| Formula | Symmetry | System | Functional | Remark | Volume per atom [Å^3/atom] | measured |
|---|---|---|---|---|---|---|
| SrCa3As2 | Immm | - | r²SCAN+D4 | - | 28.4 | - |
| CuBC4N4 | P-43m | - | r²SCAN+D4 | - | 15.5 | - |
| Li2ZnGeSe4 | I-42m | - | PET-MAD-S 1.6 (machine-learned potential) | - | 23.1 | Li2ZnGeSe4 (Pc): volume 23.15 Å³/atom (296 K, diffraction) |
| Sr2Pt2GaGe | P4mm | - | PBEsol | - | 23.4 | - |
| Ga2Al2N3P | P3m1 | - | SevenNet-l3i5 (machine-learned potential) | - | 12.7 | - |
| RbKAu2SeS | Amm2 | - | PBEsol+D3 | - | 27.5 | - |
| Mg2CdZnO4 | P4mm | (001) biaxial strain, ε = -3% | BLYP | doubtful: it relaxed to a cell whose proportions differ from the given one's by over 8% | 11.8 | - |
| CsPbBr3 | R-3c | (0001) biaxial strain, ε = -1.5% | LDA | - | 37.2 | unstrained CsPbBr3 (Pnma): volume 39.66 Å³/atom (293 K, diffraction) |
| Nb2Se | P4/nmm | - | BEEF-vdW | - | 19.8 | Nb2Se (C2/m): volume 18.51 Å³/atom (diffraction) |
| Ti4N2PAs | P-6m2 | - | MACE-MPA-0 (machine-learned potential) | - | 12.5 | - |
| WN | Cm | - | PBEsol | - | 10.8 | WN (P-6m2): volume 10.23 Å³/atom (diffraction) |
| Ir4SeS3F4 | R3m | - | HSE06+D3 | - | 16.4 | - |
| CdBe3SeTe3 | Amm2 | - | mBEEF | - | 24.0 | - |
| Pd2InAl | P4/mmm | - | SevenNet-l3i5 (machine-learned potential) | - | 16.6 | - |
| Ca2YS3 | P-3m1 | uniaxial [0001] strain of +3% | r2SCAN | - | 22.5 | - |
| ZnCd3Se4 | P-43m | - | PBEsol | - | 26.6 | - |
| Mg2ZnSSe2 | Imm2 | - | TPSSh | - | 24.0 | - |
| CsRbHCl | R3m | - | AM05 | - | 35.6 | - |
| Ca3Ga3Ge2SbO14 | P321 | - | MACE-MPA-0 (machine-learned potential) | - | 13.2 | - |
| InHBr | Immm | - | WC | - | 26.4 | - |
| NbCuNi6 | Cmmm | - | r²SCAN+SOC | - | 11.4 | - |
| NaCl2 | I4/mmm | - | r²SCAN+D4 | - | 26.7 | - |
| β-GaSe | P6_3/mmc | initialized in the P63/mmc phase | SCAN+rVV10 | - | 24.5 | volume 24.13 Å³/atom (diffraction) |
| NiZnAs | P4/nmm | - | HSE06 | - | 14.3 | - |